When monoclinic HfSn₃O₈ in #12 is calculated with HSE06, the computed minimum direct energy gap is 3.757 eV.

We ran PBEsol on Ta6CN5 in R32 and found that its heat of formation is -1.18 eV/atom.

We ran rev-vdW-DF2 on orthorhombic AuSn₂ in #58 (+4.5% isotropic strain within the (010) plane) and found that its cell volume per atom is 26.3 A^3/atom. When unstrained AuSn2 (Pbca) is measured, the volume is 23.88 Å³/atom (diffraction).

We ran LDA on CSi7 in R3 (remark: doubtful: the cells may differ in a second way, such as a distortion that only some of them made, so their differences needn't come from the stated change) and found that its electronic density of states near the Fermi level (within about 0.2 eV) is 0.194 states/eV per atom.

When monoclinic ZrTi₃Si₄ in #8 (-1% [100] uniaxial strain) is calculated with MACE-MPA-0 (machine-learned potential) (remark: without LO-TO splitting), the highest optical phonon frequency at Γ is 420 cm⁻¹.

We ran r2SCAN on orthorhombic Nb₃B₄ in #71 (sheared by +3% between the [010] and [001] axes) and found that its computed E_gap is 0.00 eV. As measured, unstrained Nb3B4 (Immm) has a band gap of 0 eV (metallic, no gap).

When tetragonal Y₂ZnIn in #123 is calculated with MACE-MPA-0 (machine-learned potential), the elastic stiffness constant C44 is 40.39 GPa, the Voigt-Reuss-Hill Poisson ratio ν_VRH is 0.290, the polycrystalline longitudinal sound velocity is 4.011 km s⁻¹, the speed of sound (shear waves, polycrystal) is 2.182 km s⁻¹ and the θD from elastic constants is 248.3 K.

When CdGa4Bi4O in R3m is calculated with HISS, the electronic density of states near the Fermi level (within about 0.2 eV) is 0.035 states/eV per atom.